Simulation summary

Compound & Space group & Theory & Average volume per atom [Å3/atom] & experiment \\
\hline
LaMnO3 & R-3c & PBEsol & 12 & volume = 11.80 Å³/atom (diffraction) \\
PdCo₆ & R3̄m & PBEsol & 11 & - \\
Pb2SnSTe2 & P-3m1 & SevenNet-l3i5 (machine-learned potential) & 32 & - \\
MgSe (magnesium selenide) & P3₁21 & HSE06 & 20 & - \\
Cu₂PbSr₃O₆ & C2 & r2SCAN & 15 & - \\
AcLi₃P₂ & P3̄m1 & r2SCAN+D3(BJ)-ATM & 19 & - \\
CsCaI₃ (cesium calcium iodide) & R3̄c & PBEsol & 44 & - \\
MgSrGe & Pnma & HSE06 & 26 & - \\